| Formula | Symmetry | Case | Theory | Result | lab value |
|---|---|---|---|---|---|
| HgZn₂SeTe₂ | P3m1 | -3.6% biaxial strain in the (0001) plane, other dimensions held | PBEsol | energy relative to the unstrained structure 28.24 meV atom⁻¹; ⟨σ∥⟩ (tension positive) -4.702 GPa | - |
| In₄P₂AsSb | P4̄m2 | at 4 GPa | MACE-MPA-0 (machine-learned potential) | atomic volume 27.7 Å^3/atom | - |
| γ′-Fe4C | Pm-3m | +2.4% uniaxial strain along [110] | PBE | calculated density 7.306 g cm⁻³; average distance from each atom to its closest neighbor 2.029 Å; shortest Fe–neighbor distance in the first coordination shell 1.875 Å; longest Fe bond length in the first coordination shell 2.724 Å; mean transverse normal strain -0.938 % | - |
| WMo3S8 | P-6m2 | -1.5% uniaxial strain along [11-20] | PBE+D3(BJ) | cell parameter a 3.145 Å; lattice parameter c 24.21 Å; calculated density 5.884 g cm⁻³; average distance from each atom to its closest neighbor 2.394 Å; shortest Mo–neighbor distance in the first coordination shell 2.392 Å; longest Mo bond length in the first coordination shell 2.404 Å | - |
| Ni₃RhAl₄ | Im3̄m | - | PET-OMat-S (machine-learned potential) | bulk modulus B0 164 GPa | - |
| Ba₃CdF₈ | Pm3̄m | - | PBE+D3(BJ) | conduction-band effective mass 0.57 mₑ | - |
| ordered Al₀.₂₅In₀.₇₅As | Cm | - | PET-OMat-S (machine-learned potential) | atomic volume 28.0 Å^3/atom | - |
| NbRuB | P-62m | - | LDA | density of states N(E) averaged over approximately EF ± 0.2 eV 0.623 states/eV per atom | - |
| bct Sn | I4/mmm | -3.6% uniaxial strain along [100] | PBEsol | density of states N(E) averaged over approximately EF ± 0.2 eV 0.533 states/eV per atom; mean Fermi speed 15.26 10⁵ m/s; uniaxial stress (+ tensile, − compressive) -0.906 GPa | - |
| TiV2NbO8 | C2/m | - | BLYP | calculated band gap 0.00 eV | - |
| HfPtS4 | P2/m | - | PBE+D3(BJ) | cell parameter a 5.635 Å; b-axis lattice constant 3.588 Å; lattice parameter c 5.863 Å; calculated density 7.035 g cm⁻³; average distance from each atom to its closest neighbor 2.441 Å; angle β between the conventional lattice vectors a and c 92.28 degrees | - |
| cubic LaAlO3 | Pm-3m | - | PET-MAD-S 1.6 (machine-learned potential) | atomic volume 10.8 Å^3/atom | volume = 11.11 Å³/atom (diffraction) |